compound & space group & method & remark & calculated band gap [eV] & experimental value \\
\hline
Rb3TbY2S6 & C2/m & HSE & 4f levels left out & 3.23 & - \\
Ti₆CoN & #2 & r²SCAN & - & 0.00 & - \\
Na₂S₂O₈ & #2 & HSE & - & 6.35 & - \\
Na₅CuF₈ & #65 & r²SCAN & - & 2.04 & - \\
C₁₄H₂₄FeKN₈ & #87 & HSE & - & 3.13 & - \\
YTiTaO₆ & #163 & r²SCAN & - & 3.86 & - \\
ZnAuF₆ & #14 & HSE & - & 2.11 & - \\
BeZnSi₂As₄ & #82 & GW (G₀W₀@r2SCAN) & - & 1.98 & - \\
RbAuGeS3 & C2/m & HSE & - & 2.47 & - \\
ordered Hg₀.₅Zn₀.₅S & #115 & GW (G₀W₀@r2SCAN) & - & 1.63 & - \\
La₁₁V₁₂O₃₆ & #1 & HSE & - & 1.58 & - \\
Ag₂FeSn₃Se₈ & #166 & HSE & - & 0.21 & - \\
BaSrZnWO₆ & #216 & HSE & - & 4.52 & BaSrZnWO6 (Fm-3m): band gap 3.5 eV (powder, 295 K, diffuse reflectance) \\
K₂Ag₄Se₃ & #12 & HSE & - & 0.64 & - \\
RbAgScCl₆ & #5 & r2SCAN+rVV10 & - & 0.54 & - \\
Mg2AgZn & Pmmm & r²SCAN & - & 0.00 & - \\